DFT (PBEsol) run on BaZnNiGa in R3m, rhombohedral finished: calculated VBM–CBM gap = 0.0 eV
hybrid DFT (HSE06) run on BaY2O4 in Fd-3m, cubic finished: electron effective mass m* = 0.46 m₀
B3PW91 run on PbSnSSe in R3m, rhombohedral finished: calculated minimum vertical band gap = 0.699 eV
PET-OMat-S (machine-learned potential) run on tetragonal Ag2CdI4 in I-42m, tetragonal, -1.2% biaxial strain in the (100) plane finished: energy difference ΔE with respect to the unstrained lattice = 0.529 meV per atom, avg. in-plane stress (+ = tension) = -0.165 GPa
r2SCAN+D3(BJ) run on SrS2O6 in R3 finished: volume per atom = 19 Å³ per atom
CHGNet 0.3.0 (machine-learned potential) run on HP-Bi2O3, -1.6% biaxial strain in the (10-10) plane finished: volume per atom = 17 Å³ per atom [experiment: unstrained Bi2O3 (P-421c): volume = 16.88 Å³/atom (diffraction)]
DFT (PBEsol) run on BaIrNiAs2 in I-4m2 (remark: without LO-TO splitting) finished: top zone-centre optical mode = 244 1/cm
PET-OMat-S (machine-learned potential) run on Si4As7N in R3, rhombohedral finished: volume per atom = 18 Å³ per atom